{"compound": "monoclinic Cr2F5", "space_group": "C2/c", "system": "spins ferromagnetic", "method": "vdW-DF2", "net moment [μB per atom]": 1.00}
{"compound": "tetragonal ReMn5Pt2", "space_group": "P4/mmm", "system": "+3% biaxial strain in the (001) plane", "method": "PBEsol", "net moment [μB per atom]": 0.70}
{"compound": "L12 Fe3Pt", "space_group": "Pm-3m", "method": "BLYP", "net moment [μB per atom]": 2.08, "lab value": "saturation moment per atom 2.15 μB"}
{"compound": "Rb2MnSn2O6", "space_group": "C2221", "method": "PBE+U", "net moment [μB per atom]": 0.46}
{"compound": "hexagonal Mn3Fe3Sn2", "space_group": "P-6m2", "system": "+1% biaxial strain in the (0001) plane", "method": "LAK", "net moment [μB per atom]": 2.13}
{"compound": "tetragonal GaCo6InN2", "space_group": "P4/mmm", "method": "PBE", "net moment [μB per atom]": 0.45}
{"compound": "rhombohedral NaTi6Cr2O13", "space_group": "R-3", "method": "r2SCAN", "net moment [μB per atom]": 0.00}
{"compound": "trigonal LiCoFeF6", "space_group": "P321", "method": "r2SCAN", "net moment [μB per atom]": 0.22}
{"compound": "cubic Rb2KFeF6", "space_group": "Fm-3m", "system": "on the lattice of Rb2KScF6", "method": "WC", "net moment [μB per atom]": 0.50}
{"compound": "rhombohedral Mn2SSe", "space_group": "R-3m", "system": "+1.2% biaxial strain in the (11-20) plane", "method": "PBEsol", "remark": "not the ground state", "net moment [μB per atom]": 2.10}
{"compound": "ScBi2FeO6", "space_group": "R3", "system": "+0.75% biaxial strain in the (0001) plane", "method": "LDA+U", "remark": "not the ground state", "net moment [μB per atom]": 0.50}
{"compound": "rhombohedral Li4MnCo3O8", "space_group": "R-3m", "method": "optB86b-vdW+U", "remark": "doubtful: the run may have ended in a false, metastable or unconverged electronic or spin state", "net moment [μB per atom]": 0.84}
{"compound": "triclinic CoZnTi2O6", "space_group": "P1", "method": "r2SCAN", "net moment [μB per atom]": 0.30}
{"compound": "rhombohedral Mo4CoNi", "space_group": "R-3m", "method": "PBE", "remark": "doubtful", "net moment [μB per atom]": 0.04}
{"compound": "CoRuTa4", "space_group": "P4/mmm", "method": "PBEsol", "net moment [μB per atom]": 0.08}
{"compound": "monoclinic CoPd", "space_group": "Pm", "system": "+6.75% shear strain between [001] and [010]", "method": "PBE", "net moment [μB per atom]": 1.07, "lab value": "unstrained CoPd (alloy, Fm-3m): saturation moment per atom 1.165 μB (magnetic induction)"}
{"compound": "MnFeTe2", "system": "two-dimensional structure, -2% uniaxial strain in its plane, at right angles to a shortest lattice vector", "method": "PBE", "net moment [μB per atom]": 0.94}
{"compound": "rhombohedral BaBi2Mn2O8", "space_group": "R-3", "method": "r2SCAN", "net moment [μB per atom]": 0.00}
{"compound": "MnCoNi6", "space_group": "Pmm2", "method": "PBEsol", "net moment [μB per atom]": 1.05}
{"compound": "orthorhombic WVO4", "space_group": "Pmma", "system": "spins ferromagnetic", "method": "RPBE", "net moment [μB per atom]": 0.22}
{"compound": "trigonal Rh4CoAl3", "space_group": "P3m1", "method": "PBE", "net moment [μB per atom]": 0.13}
{"compound": "tetragonal MnFeNi6", "space_group": "P4/mmm", "system": "+1% biaxial strain in the (100) plane", "method": "LDA", "net moment [μB per atom]": 1.23}
{"compound": "Li3CuCr2F12", "space_group": "P-3", "method": "PBE+U", "net moment [μB per atom]": 0.22}
{"compound": "orthorhombic SrCaRu2O6", "space_group": "Imm2", "method": "PBEsol", "net moment [μB per atom]": 0.35}
{"compound": "monoclinic HfVNb2N4", "space_group": "P2/m", "method": "r2SCAN+rVV10", "remark": "doubtful: the run may have ended in a false, metastable or unconverged electronic or spin state", "net moment [μB per atom]": 0.01}
{"compound": "rhombohedral CoMn", "space_group": "R-3m", "method": "PBEsol", "remark": "doubtful", "net moment [μB per atom]": 0.00}
{"compound": "monoclinic InMnNb2O8", "space_group": "C2/c", "method": "PBE+U", "net moment [μB per atom]": 0.33}
{"compound": "rutile VO2", "system": "+2% uniaxial strain along [001], other dimensions held", "method": "PW91", "net moment [μB per atom]": 0.33}
{"compound": "cubic EuSrHfZrO6", "space_group": "F-43m", "system": "at 6 GPa", "method": "PBE", "net moment [μB per atom]": 0.70}
{"compound": "cubic Cs2MoZnF6", "space_group": "Fm-3m", "method": "HSE06", "net moment [μB per atom]": 0.20}
{"compound": "C36 Laves phase TiCo2", "system": "+2% uniaxial strain along [0001]", "method": "PBEsol", "net moment [μB per atom]": 0.17}
{"compound": "CsCl-type TmCd", "space_group": "Pm-3m", "method": "RPBE", "net moment [μB per atom]": 0.80}